Computed values

With HSE03, we obtain for GaInO3 in Pnma, #62 a calculated bandgap energy of 3.1 eV. In experiments on GaInO3 (β-Ga2O3 type, C2/m), the band gap is 3.3 eV (approximate). Calculations on HfGeSi4N8 in Pm with PET-OMat-S (machine-learned potential) yield an enthalpy of formation of -1.0 eV/atom. Calculations on TaSnS2Se2 in P-6m2 with DFT (PBEsol) yield a density of states within about 0.2 eV of the Fermi energy of 0.416 states/eV per atom. Calculations on GaBaLiF6 in P-31c, #163 with SevenNet-0+D3(BJ) (machine-learned potential) yield a minimum optical phonon frequency ω_min at the Γ point (imaginary modes negative) of 59.42 cm^-1. With Tersoff (force field), we obtain for Ge9Si in R3m a c44 of 53.13 GPa. Calculations on Ni3Ga2Sn2 in Cm (-1% uniaxial strain along [100]) with r2SCAN+rVV10 yield a density of states within about 0.2 eV of the Fermi energy of 0.457 states/eV per atom. With DFT-LDA, we obtain for AlCo in P213, #198 (using the CoSi cell parameters) a density of states within about 0.2 eV of the Fermi energy of 0.667 states/eV per atom. With DFT (PBE), we obtain for Ta2TiCo9 in P-3m1 a V/N of 12 Å3/atom. With LDA (VWN), we obtain for PtHfS2Se2 in Pm, #6 (strained +1.5% in shear between [010] and [100]) a calculated direct band gap of 0.633 eV. Calculations on VN in P63mc, #186 (+1% isotropic strain within the (0001) plane) with PET-MAD-S 1.6 (machine-learned potential) yield a V/N of 11 Å3/atom. Experiment gives unstrained VN (Fm-3m) a volume of 8.82 Å³/atom (293 K, diffraction). Calculations on SiC4 in R3m, #160 (-1% isotropic strain within the (0001) plane) with DFT (PBE) yield a strain-induced change in total energy of 3.756 meV/atom and a direction-averaged in-plane stress σip (positive for tension) of -7.758 GPa. Calculations on zinc-blende GaSb in F-43m, #216 with PET-OMAD-S+D3(BJ) (machine-learned potential) (remark: without LO-TO splitting) yield a highest optical phonon frequency at Γ of 225 cm^-1. In the lab, it shows a highest zone-centre phonon of 226 cm⁻¹ (by Raman scattering, on a bulk sample). With GFN1-xTB (tight binding), we obtain for Ga4PN3 in P-43m, #215 (remark: without LO-TO splitting) a highest optical phonon frequency at Γ of 409 cm^-1. With DFT (PBEsol), we obtain for InVLu in Fmm2, #42 (+1.5% isotropic strain within the (010) plane) a d_max from Lu to its first coordination shell of 3.652 Å and a strain perpendicular to the (010) plane of -0.875 %. Calculations on AgMo in P4/nmm, #129 with DFT-LDA yield a density of states within about 0.2 eV of the Fermi energy of 0.713 states/eV per atom and an average Fermi velocity of 4.195 10⁵ m/s. With DFT (PBEsol), we obtain for Sn3Pb3Ca2 in P-4m2, #115 (-0.75% isotropic strain within the (001) plane) a strain perpendicular to the (001) plane of 0.916 %.